Computed values

At the r2SCAN meta-GGA level, CuVF₆ [P1̄] shows a highest magnetic moment on any atom of 0.75 Bohr magnetons and a spontaneous magnetization of 0.00 T.
At the r2SCAN meta-GGA level, Lu5Co6Ni5 [R-3m] (remark: the magnetic order is undecided) shows a highest magnetic moment on any atom of 1.85 Bohr magnetons, a spontaneous magnetization of 0.39 T, a magnitude of the spin polarisation of the Fermi-level density of states of 43 % and an E(lowest non-FM order) − E(FM) of 0.0 meV per magnetic atom.
According to r2SCAN meta-GGA, K3PtO4 [Pnnm] has a highest magnetic moment on any atom of 0.85 Bohr magnetons, a spontaneous magnetization of 0.00 T and an E(lowest non-FM order) − E(FM) of -8 meV per magnetic atom.
According to r²SCAN+rVV10, Co(SCN)2 [C2/m] (remark: the magnetic order is undecided) has a highest magnetic moment on any atom of 0.83 Bohr magnetons, a spontaneous magnetization of 0.00 T and an E(lowest non-FM order) − E(FM) of 0.0 meV per magnetic atom. When it is measured, the ordered moment is 3.02 μB (for Co, 1.5 K, neutron powder diffraction).
According to r2SCAN meta-GGA, Heusler Ni2MnSb [Fm-3m] has a highest magnetic moment on any atom of 3.86 Bohr magnetons, a spontaneous magnetization of 0.92 T, a magnitude of the spin polarisation of the Fermi-level density of states of 20 % and an E(lowest non-FM order) − E(FM) of 8 meV per magnetic atom. Experiment gives it a saturation moment per atom of 0.8175 μB (low-temperature magnetization).
At the r²SCAN+U level, Sr8Mn7TaSe8O48 [C2] (remark: the magnetic order is undecided) shows a highest magnetic moment on any atom of 3.30 Bohr magnetons, a spontaneous magnetization of 0.05 T and an E(lowest non-FM order) − E(FM) of -1 meV per magnetic atom.
According to r²SCANh, Sr₂Ce₂O₅ [Cmcm] (remark: the magnetic order is undecided) has a highest magnetic moment on any atom of 0.93 Bohr magnetons, a spontaneous magnetization of 0.15 T and an E(lowest non-FM order) − E(FM) of -1 meV per magnetic atom.
According to r2SCAN meta-GGA, Ni2MnSi [Fm-3m] has a highest magnetic moment on any atom of 3.58 Bohr magnetons, a spontaneous magnetization of 1.10 T, a magnitude of the spin polarisation of the Fermi-level density of states of 23 % and an E(lowest non-FM order) − E(FM) of 71.7 meV per magnetic atom.
According to r2SCAN meta-GGA, BaTi₂AlO [P4/nmm] (remark: the magnetic order is undecided) has a highest magnetic moment on any atom of 1.06 Bohr magnetons, a spontaneous magnetization of 0.00 T, a magnitude of the spin polarisation of the Fermi-level density of states of 0.00 % and an E(lowest non-FM order) − E(FM) of -1 meV per magnetic atom.
At the r²SCAN+rVV10 level, 6R-TaS₂ (remark: the magnetic order is undecided) shows a highest magnetic moment on any atom of 0.22 Bohr magnetons, a spontaneous magnetization of 0.05 T and a magnitude of the spin polarisation of the Fermi-level density of states of 33 %.
According to r2SCAN meta-GGA, Ti₄Sn₂O₉ [P321] (remark: the magnetic order is undecided) has a highest magnetic moment on any atom of 0.08 Bohr magnetons, a spontaneous magnetization of 0.00 T, a magnitude of the spin polarisation of the Fermi-level density of states of 44 % and an E(lowest non-FM order) − E(FM) of 0.0 meV per magnetic atom.
According to r2SCAN meta-GGA, RuTaO₄ [I4₁md] (remark: the magnetic order is undecided) has a highest magnetic moment on any atom of 0.59 Bohr magnetons, a spontaneous magnetization of 0.17 T, a magnitude of the spin polarisation of the Fermi-level density of states of 100 % and an E(lowest non-FM order) − E(FM) of 1 meV per magnetic atom.
According to r²SCAN+U, NiSc₂HfO₆ [R3] (remark: the magnetic order is undecided) has a highest magnetic moment on any atom of 1.71 Bohr magnetons, a spontaneous magnetization of 0.20 T and an E(lowest non-FM order) − E(FM) of -0.1 meV per magnetic atom.
At the r²SCAN+rVV10 level, MnCl₂ [P3̄m1] shows a highest magnetic moment on any atom of 4.44 Bohr magnetons, a spontaneous magnetization of 0.00 T and an E(lowest non-FM order) − E(FM) of -4 meV per magnetic atom.
According to r2SCAN meta-GGA, In5Os(BO3)6 [P321] has a highest magnetic moment on any atom of 0.54 Bohr magnetons, a spontaneous magnetization of 0.00 T and an E(lowest non-FM order) − E(FM) of -9 meV per magnetic atom.
According to HSE06+D3, AgPt₁₇S₃₆ [P3̄m1] (remark: the magnetic order is undecided) has a highest magnetic moment on any atom of 0.27 Bohr magnetons and a spontaneous magnetization of 0.02 T.